First-principles data

According to PET-OMat-S (machine-learned potential), rhombohedral FeCoNi₆ [R3̄m, rhombohedral] has a lowest optical phonon frequency at Γ (imaginary shown as negative) of 81.94 cm⁻¹.
At the HSE06@PBE level, trigonal Pb₃HfZr₂O₉ [P3m1, trigonal] ((0001)-plane biaxial strain: -1.5%) shows a computed E_gap of 4.1 eV.
According to r²SCAN, Y3Sc4N7 [C2/m] (C2/m order with 52% unlike pairs) has an E_form of -2.1 eV atom⁻¹.
Measurements on LiBr (Fm-3m) find a bulk modulus of 24.7 GPa. According to PBE, rock-salt LiBr has a B0 of 26 GPa.
Experimentally, MnS2 (pyrite, Pa-3) has an ordered moment of 5 μB (for Mn). At the PBEsol level, MnS2 [Pa-3] shows a degree of spin polarisation around EF of -94.63 %, a max. atomic spin moment ms of 1.097 μB and a relative energy E_rel (reference: Pnnm structure) of 91.90 meV per atom.
At the r²SCAN+D3(BJ) level, trigonal In₄Ga₄SSe₇ [P3m1, trigonal] shows a unit-cell parameter a of 3.857 angstrom, a unit-cell parameter c of 33.02 angstrom, a volumetric mass density of 5.164 g cm⁻³ and an average distance from each atom to its closest neighbor of 2.540 angstrom.
At the SevenNet-0 (machine-learned potential) level, tetragonal SrZrIn₃Sn₃ [P4mm, tetragonal] shows a lowest optical phonon frequency at Γ (imaginary shown as negative) of -35.46 cm⁻¹.
At the PBE level, trigonal YLuO₃ [P3m1, trigonal] ((0001)-plane biaxial strain: -1.5%) shows a unit-cell parameter a of 3.583 angstrom, a unit-cell parameter c of 5.959 angstrom, a volumetric mass density of 7.816 g cm⁻³, an average distance from each atom to its closest neighbor of 2.237 angstrom, a shortest bond length from Lu to its first coordination sphere of 2.148 angstrom and a longest Lu–neighbour distance in the first coordination sphere of 2.303 angstrom.
According to r²SCAN+D3(BJ), monoclinic ZrSnS₂Se₂ [Cm, monoclinic] ((100)-plane biaxial strain: +2.4%) has a density of states within about 0.2 eV of the Fermi energy of 0.092 states/eV per atom, an elastic strain energy of 10.97 meV per atom and an average in-plane normal stress (+ tensile, − compressive) of 2.872 GPa.
According to PBE+U, BaMn3Co4O12 [Im-3] has a mean atomic volume of 10 A^3/atom.
According to MACE-MPA-0 (machine-learned potential), rhombohedral ErNbO₂ [R3̄m, rhombohedral] has a B0 of 260 GPa.
At the PBE level, orthorhombic Hf₃SnO₈ [Pmm2, orthorhombic] (-2% uniaxial strain parallel to [100]) (remark: doubtful) shows a hole effective mass (harmonic mean over directions) of 1.436 m₀.
Experiment gives unstrained NbP (I41md) a highest zone-centre phonon of 391 cm⁻¹ (single crystal, Raman at room temperature). At the PET-OMAD-S (machine-learned potential) level, NbP [P-6m2] (-0.75% biaxial strain in the (10-10) plane) (remark: without LO-TO splitting) shows a highest-frequency Γ mode without LO–TO splitting of 370 cm⁻¹.
Experimentally, unstrained CdS (P63mc) has a band gap of 2.4 eV (bulk). According to HSE06@PBE, wurtzite CdS [P6₃mc, hexagonal] (-1% uniaxial strain parallel to [112̄0]) has a computed direct gap Eg,dir of 2.097 eV.
At the PBEsol level, tetragonal Pb₂HfNbO₆ [P4/mmm, tetragonal] ((110)-plane biaxial strain: +1.2%) shows a mean atomic volume of 14 A^3/atom.
In experiments on Se (P3121), the volume is 26.10 Å³/atom (diffraction). According to r²SCAN+D3(BJ), trigonal Se [P3₁21, trigonal] (remark: doubtful: it relaxed to a cell whose proportions differ from the given one's by over 8%) has a mean atomic volume of 27 A^3/atom.